First-principles data

r2SCAN predicts that cubic BeAlB in F-43m has a mass per unit volume of 2.56 g/cm³, a cohesion energy of 4.61 eV atom⁻¹ and a total DOS at the Fermi energy of 0.013 per eV per atom.
Experimentally, CoAs2 (P21/c) has a volume of 15.42 Å³/atom (diffraction). r2SCAN predicts that CoAs2 in Fdd2 has a cell volume per atom of 15.3 Å^3/atom.
r2SCAN gives Tm2AuSi3 in Imm2 a mass per unit volume of 8.97 g/cm³, an energy relative to competing phases of 13 meV atom⁻¹ and a total DOS at the Fermi energy of 0.27 per eV per atom.
r2SCAN predicts that orthorhombic AlBO3 in Pna2_1 has a calculated band gap of 7.26 eV.
r2SCAN predicts that monoclinic Li2Ba2BeSi5O14 in C2 has a mass per unit volume of 3.75 g/cm³ and a cohesion energy of 6.12 eV atom⁻¹.
r2SCAN gives tetragonal Sr2RhTaO6 in I4/m a mass per unit volume of 7.37 g/cm³, an energy relative to competing phases of -40 meV atom⁻¹ and a cohesion energy of 6.15 eV atom⁻¹.
r2SCAN+U predicts that monoclinic Sr2Co2O5 in Cc has a magnetic moment per atom of 0.00 μ_B/atom.
r2SCAN predicts that monoclinic AgAl3Te5 in Cc has an enthalpy of formation of -0.50 eV atom⁻¹.
r2SCAN predicts that hexagonal TiWC2 in P6_3/mmc has a shear modulus μ of 232.7 GPa and a Young's modulus of 566 GPa.
PBE gives orthorhombic Cs2AgNbSe4 in Fddd a mass per unit volume of 4.33 g/cm³, an energy relative to competing phases of -40 meV atom⁻¹ and a cohesion energy of 3.67 eV atom⁻¹.
r2SCAN predicts that tetragonal EuAu2Ge2 in I4/mmm has a mass per unit volume of 11.02 g/cm³, an energy relative to competing phases of -16 meV atom⁻¹, a cohesion energy of 3.90 eV atom⁻¹ and a total DOS at the Fermi energy of 0.44 per eV per atom.
In experiments on ErTl3 (Pm-3m), the volume is 25.32 Å³/atom (diffraction). PBE predicts that ErTl3 in Pm-3m has a cell volume per atom of 27.0 Å^3/atom.
PBE predicts that tetragonal FeTaO4 in I4_1md has a magnetic moment per atom of 0.00 μ_B/atom.
r2SCAN+U predicts that orthorhombic FeF5 in Cmcm has a maximum local magnetic moment of 2.41 Bohr magnetons, a volume magnetization μ0M of 0.00 T and a min(E_non-FM) − EFM of -1.4 meV per magnetic atom.
PBEsol+DMFT at 600 K with a fixed double counting predicts that hexagonal ScMnSb in P-62m (double counting: fixed, kelvin: 600) has a proportion of states on the magnetic ions at the poorer edge of the DMFT band gap, defined as 0 if the gap is absent or set by a broad band of 0.0 %.
r2SCAN gives orthorhombic LaLuAl2O6 in Pmn2_1 a shear modulus μ of 121 GPa and a Young's modulus of 304 GPa.
r2SCAN gives TcAlSi in P4/nmm a mass per unit volume of 6.33 g/cm³, an energy relative to competing phases of -127 meV atom⁻¹ and a cohesion energy of 5.52 eV atom⁻¹.
r2SCAN predicts that orthorhombic ZrTi2Cr3Ge3 in Amm2 has a magnetic moment per atom of 0.62 μ_B/atom.
r2SCAN+rVV10 predicts that cubic PaNS in P2_13 (treated as non-magnetic) has a shear modulus μ of 43.7 GPa and a Young's modulus of 118 GPa.
r2SCAN gives MnReO4 in P-1 a mass per unit volume of 7.90 g/cm³, a cohesion energy of 5.53 eV atom⁻¹ and a total DOS at the Fermi energy of 0.152 per eV per atom.
r2SCAN+rVV10 predicts that tetragonal ordered Cs0.5Li0.5Cl in I-4m2 has a mass per unit volume of 3.24 g/cm³, an energy relative to competing phases of 36 meV atom⁻¹ and a cohesion energy of 3.45 eV atom⁻¹.
PBE gives rhombohedral NaNdTe2 in R-3m a cell volume per atom of 33.9 Å^3/atom.
HSE06 predicts that monoclinic Na2CdS2 in C2/m has a calculated band gap of 2.96 eV.
HSE06 gives orthorhombic RbSnIBr2 in Pnma a calculated smallest direct band-gap energy Eg,dir of 1.47 eV.
PBE gives tetragonal LiBa2AlSn2 in P-4m2 a mass per unit volume of 4.81 g/cm³, a cohesion energy of 3.08 eV atom⁻¹ and a total DOS at the Fermi energy of 0.13 per eV per atom.
G0W0 with the Bethe-Salpeter equation (from r2SCAN) predicts that orthorhombic Li2(ClO2)(ClO4) in Pmn2_1 (remark: estimated for the indirect exciton, with the direct one at 4.18 eV) has a calculated optical band gap (G0W0-BSE) of 4.02 eV.
r2SCAN gives orthorhombic ScCoGa in Pnma a mass per unit volume of 6.23 g/cm³, an energy relative to competing phases of 78 meV atom⁻¹, a cohesion energy of 4.30 eV atom⁻¹ and a total DOS at the Fermi energy of 0.60 per eV per atom.
PBE gives NiAs-type ZrTe in P6_3/mmc an enthalpy of formation of -0.85 eV atom⁻¹.
In experiments on TlTeF5 (Pnma), the volume is 17.93 Å³/atom (diffraction). r2SCAN gives triclinic TlTeF5 in P1 a cell volume per atom of 18.6 Å^3/atom.
r2SCAN gives BaRu2O6 in P63/mmc an enthalpy of formation of -1.54 eV atom⁻¹.
r2SCAN gives monoclinic FeRuO3F2 in C2 a magnetic moment per atom of 0.00 μ_B/atom.
PBEsol gives monoclinic Sc3Zr5Co4Si8 in Pm a full-QHA αV/3 at 300 K (PBEsol) of 8.2 ×10⁻⁶ K⁻¹ and a magnitude ratio of negative to positive mode contributions to the CTE at 300 K (PBEsol) of 0.0 %.